DFT results

- Lu3YO6 in R-3: PBEsol heat of formation -3.6 eV atom⁻¹
- Sc3CoGa3Ge2 in P-62m, ε_[1-100] = +0.75%, uniaxial: PBEsol near-Fermi-level density of states (DOS, window half-width ≈ 0.2 eV) 0.308 states/eV per atom, strain energy 0.473 meV per atom, axial stress under uniaxial loading (tensile positive) 1.194 GPa
- ordered Mo3Sn0.5Si0.5 in P4/mmm: PET-OMAD-S (machine-learned potential) modulus of rigidity (Hill average) 45.92 GPa, E_VRH 128.9 GPa, elastic tensor component C11 279.9 GPa, elastic tensor component C12 194.8 GPa, elastic tensor component C13 196.4 GPa, elastic tensor component C33 272.1 GPa
- PbMg2Cl6 in P-31m, +3.38% shear strain between [1-100] and [11-20]: LAK median energy of optical transitions 9.934 eV, strain energy 1.629 meV per atom, shear stress component 0.610 GPa
- Cd3Se2Te in P3m1: HSEsol calculated electronic band gap 0.8 eV
- Mg2Au2Ga in Fdd2: BEEF-vdW calculated electronic band gap 0.0 eV
- Ni5GaAs in P4/mmm: OFR2 near-Fermi-level density of states (DOS, window half-width ≈ 0.2 eV) 0.228 states/eV per atom
- Nb2CrMn3Ir6 in C2/m: r²SCAN (remark: doubtful: it relaxed to a cell whose proportions differ from the given one's by over 8%) calculated electronic band gap 0.0 eV
- germania in Pnma: r²SCAN atomic volume 10 A^3/atom; vs experiment: GeO2 (P42/mnm): volume 9.20 Å³/atom (diffraction)
- AlGeP in P3m1: LDA electron effective mass 0.34 m₀
- Cu2MnGeS4 in I-42m: HSE03 maximum site-projected spin moment 4.464 Bohr magnetons; vs experiment: Cu2MnGeS4 (Pmn21): ordered moment 4.3 μB (for Mn, neutron diffraction)
- ZrAl6 in C2/m: r²SCAN near-Fermi-level density of states (DOS, window half-width ≈ 0.2 eV) 0.544 states/eV per atom
- bismuth iridate in Fd-3m, ε_[111] = +0.8%, uniaxial: PBEsol atomic volume 13 A^3/atom
- ZrHg2Sb in I-4m2, -2.4% biaxial strain in the (001) plane, other dimensions held: SCAN+rVV10 near-Fermi-level density of states (DOS, window half-width ≈ 0.2 eV) 0.400 states/eV per atom, avg. Fermi velocity v_F 5.428 10⁵ m/s, strain energy 20.11 meV per atom, average in-plane normal stress (+ tensile, − compressive) -6.613 GPa
- AgZnSeH in R-3m, on the lattice of NaZnSeH: HSE06 calculated minimum direct band gap 2.369 eV
- NaLiZnS2 in P3m1, +0.75% (0001) biaxial strain: BLYP+D3 electron effective mass 0.21 m₀
- Ca2Pt2GaSn3 in Cm, at p = 0.5 GPa: HSE12s calculated electronic band gap 0.0 eV
- MnFe5GeGa in Amm2, ε_[010] = +1%, uniaxial: PBEsol near-Fermi-level density of states (DOS, window half-width ≈ 0.2 eV) 0.848 states/eV per atom, spin polarisation in the vicinity of the Fermi level 13.36 %, maximum site-projected spin moment 2.177 Bohr magnetons, strain energy 0.711 meV per atom, axial stress under uniaxial loading (tensile positive) 1.951 GPa
- La2BiAsO4Te2 in Amm2: SevenNet-l3i5 (machine-learned potential) lowest Γ-point phonon frequency excluding acoustic modes (imaginary reported as negative) -76.69 cm-1
- ScAgO2 in P63/mmc, on the lattice of LuAgO2: PET-MAD-S 1.6 (machine-learned potential) elastic tensor component C44 21.64 GPa, VRH Poisson's ratio 0.276, longitudinal acoustic velocity (polycrystalline average) 5.196 km/s, polycrystalline shear wave velocity 2.889 km/s, Θ_D (elastic) 383.5 K
- nitrogen in P63/mmc, at p = 0.5 GPa: r2SCAN+D3(BJ) photon energy at which the absorption coefficient reaches 10 μm⁻¹ 8.061 eV, R(589 nm) 3.241 %, refractive index n (λ = 589 nm) 1.439, extinction coefficient at 589 nm 0.000, refractive index n (λ = 193 nm) 1.585, extinction coefficient at 193 nm 0.000; vs experiment: N2 (solid) at ambient pressure: refractive index 1.22 (4 K)
- Ni6BBi2 in Fm-3m, +1% uniaxial strain along [110]: PET-OMAD-S (machine-learned potential) strain energy -0.093 meV per atom, axial stress under uniaxial loading (tensile positive) 0.282 GPa
- C22H16N2 in P21/c, at p = 1 GPa: rVV10 atomic volume 9 A^3/atom; vs experiment: C22H16N2 (P21/c) at ambient pressure: volume 10.29 Å³/atom (120 K, diffraction)
- Sc2ZrPd in P4/mmm, +1% biaxial strain in the (001) plane: LAK (remark: doubtful: the average over energy may be far from the value at the Fermi level itself, and can even change the other way) near-Fermi-level density of states (DOS, window half-width ≈ 0.2 eV) 1.040 states/eV per atom